Formula & Space group & System & Functional & Remark & Result & experiment \\
\hline
stannite Cu2ZnGeTe4 & - & under uniaxial strain of -1.5% in the [110] direction & DFT (PBEsol) & - & theoretical E_g 0.00 eV & - \\
Cd2InBiO6 & R3 & - & PBE0+SOC & - & theoretical E_g^dir 2.168 eV; Voigt–Reuss–Hill shear modulus 61.50 GPa; VRH Young's modulus 162.6 GPa; elastic stiffness constant C11 268.0 GPa; elastic stiffness constant C12 139.4 GPa; elastic stiffness constant C13 101.6 GPa & - \\
SrPbWMoO8 & I-4 & - & DD-RSH-CAM+SOC & - & theoretical E_g 5.38 eV & - \\
Rb4SeTe & P4/mmm & on the lattice of K4SeTe & GW (G0W0 from r²SCAN) & - & theoretical E_g 3.69 eV & - \\
Ni4AgIn & Cmmm & - & hybrid DFT (HSE06) & - & bulk modulus B_0 154 GPa & - \\
ordered Mg0.5Cd0.5Se & P4/mmm & - & DFT (PBEsol) & - & density of states N(E) averaged over approximately E_F ± 0.2 eV 0.160 states/eV per atom; average band velocity magnitude at E_F 3.445 10⁵ m/s & - \\
MgCdZnMoO6 & R3 & - & DFT (PBEsol) & doubtful & electron effective mass 1.38 m_e & - \\
Pb2SnGeP4 & I-4 & - & PET-MAD-S 1.6 (machine-learned potential) & doubtful: the cell is unstable against strain in DFT & elastic stiffness constant C11 98.12 GPa; elastic stiffness constant C12 53.16 GPa; elastic stiffness constant C13 36.40 GPa; elastic stiffness constant C33 30.60 GPa; elastic stiffness constant C44 16.45 GPa & - \\
GaAl3P3Sb & Cm & - & hybrid DFT (HSE06) & - & lattice constant a 14.80 angstrom; lattice constant b 3.984 angstrom; c lattice constant 6.893 angstrom; density ρ 3.371 g cm⁻³; average nearest-neighbor distance 2.408 angstrom; lattice angle β of the conventional cell 117.7 deg & - \\
Pb3MgSnS5 & R3m & - & DFT-LDA & doubtful: the gap is so narrow that the bands may be crossed or inverted & theoretical E_g 0.05 eV & - \\
Ag3Ga & Pm-3m & - & hybrid DFT (HSE06) & - & frequency of the lowest Γ-point optical mode (negative values denote imaginary frequencies) 85.99 cm-1 & - \\
ordered Al0.25Ga0.75P & P3m1 & +3.6% [0001]/[1-100] shear strain & hybrid DFT (HSE06) & - & frequency of the lowest Γ-point optical mode (negative values denote imaginary frequencies) 66.65 cm-1 & - \\
Sn2PtSSe5 & P3m1 & - & r²SCAN+rVV10 & - & heat of formation -0.43 eV/atom & - \\
RbKTl2Au4Te4 & C2/m & - & DFT-LDA & doubtful: it includes the strain energy of another functional's geometry & formation energy referenced to the P-3m1 phases of KTlAu2Te2 and RbTlAu2Te2 1.421 meV/atom & - \\
Nb2RuMo2 & I4/mmm & - & DFT (r2SCAN) & - & density ρ 9.842 g cm⁻³; average nearest-neighbor distance 2.739 angstrom; lattice constant a 3.184 angstrom; c lattice constant 15.93 angstrom; mean distance between the ruthenium site and the 8 closest atoms 2.755 angstrom & - \\
TaWGeSi3 & P4mm & ε_biax = -1.6% in the (100) plane & DFT (r2SCAN) & - & frequency of the lowest Γ-point optical mode (negative values denote imaginary frequencies) 141.2 cm-1 & - \\
Ta2V3Re & R-3m & - & DFT (r2SCAN) & - & frequency of the lowest Γ-point optical mode (negative values denote imaginary frequencies) 146.4 cm-1 & - \\
BeSe & P4/nmm & under uniaxial strain of +0.5% in the [100] direction & DFT (r2SCAN) & - & theoretical E_g^dir 3.226 eV & unstrained BeSe (zincblende, F-43m): smallest direct gap = 5.5 eV (direct gap at zone centre) \\
FePt2Hg & P4/mmm & - & DFT (r2SCAN) & - & average volume per atom 15.9 Å³/atom & - \\
Nb3Pt4 & I4/mmm & - & MACE-MPA-0 (machine-learned potential) & - & frequency of the lowest Γ-point optical mode (negative values denote imaginary frequencies) 57.48 cm-1 & - \\
NbRu2CN2 & Amm2 & - & hybrid DFT (HSE06) & doubtful: it includes the strain energy of another functional's geometry & heat of formation 0.06 eV/atom & - \\
ZrTaO4F & P2221 & - & TM & - & heat of formation -3.21 eV/atom & - \\
La2Mn2O3Se2 & I4/mmm & - & TASK & - & maximum local spin moment 4.493 μB & ordered moment = 4.147 μB (for Mn, 6 K, neutron powder diffraction) \\
Ge4PbC3 & P3m1 & - & hybrid DFT (HSE06) & - & average volume per atom 16.2 Å³/atom & - \\